First-principles data

Compound & Space group & System & Theory & Calculated E_gap [eV] & measured \\
\hline
cesium hexafluorotantalate & No. 156 & - & PBE0 & 9.58 & - \\
Cs2KOsO6 & No. 44 & - & DFT (r2SCAN) & 1.50 & - \\
LiF & R3m & start: r²SCAN & GW (G0W0 from r²SCAN) & 14.68 & LiF (Fm-3m): band gap = 13.6 eV (direct) \\
SrPtXe2F6 & No. 225 & - & DFT (r2SCAN) & 2.54 & - \\
stannane & No. 227 & - & hybrid DFT (HSE06) & 0.00 & - \\
Sr3PF3 & Pm-3m & - & hybrid DFT (HSE06) & 2.64 & - \\
CsLiZn2Br6 & P1 & - & DD-RSH-CAM with spin-orbit coupling & 6.61 & - \\
KCuBe2As2 & R-3m & - & HSE06+D3 & 1.24 & - \\
ZnFeTi2O6 & P1 & - & r²SCAN+U & 1.84 & - \\
bridgmanite (magnesium metasilicate) & - & - & hybrid DFT (HSE06) & 7.95 & MgSiO3 (enstatite, Pbca): band gap = 8.8 eV (300 K, normal-incidence specular reflectance) \\
RbMn4AsTe3 & No. 38 & - & hybrid DFT (HSE06) & 2.10 & - \\
ZnInAlTe4 & No. 82 & - & HSEsol & 1.88 & - \\
PtClF & No. 4 & - & hybrid DFT (HSE06) & 2.60 & - \\
Cs2Sn2Te3 & No. 199 & - & DFT (r2SCAN) & 0.98 & - \\
V2O3(OH) & No. 26 & - & r²SCAN+U+rVV10 & 0.63 & - \\
Ba2CaCl6 & No. 225 & - & DFT (PBE) & 4.13 & - \\
BaAg2Se2 & No. 164 & - & HSEsol & 1.51 & - \\
AgCr2Te4 & No. 227 & - & DFT (PBE) & 0.00 & - \\
sodium tantalate & No. 227 & - & hybrid DFT (HSE06) & 4.24 & NaTaO3 (perovskite, Pnma): band gap = 4.0 eV (powder, diffuse reflectance) \\
Na4Mn3As2Se2 & No. 35 & - & DFT (r2SCAN) & 1.00 & - \\
Zr3Ni8Ga5 & No. 221 & - & DFT (PBE) & 0.00 & - \\
MgAu2Cl4 & No. 12 & - & hybrid DFT (HSE06) & 3.08 & - \\
YPt2In & No. 166 & non-spin-polarized & DFT (r2SCAN) & 0.00 & - \\
TlY2Cl7 & No. 148 & - & hybrid DFT (HSE06) & 4.94 & - \\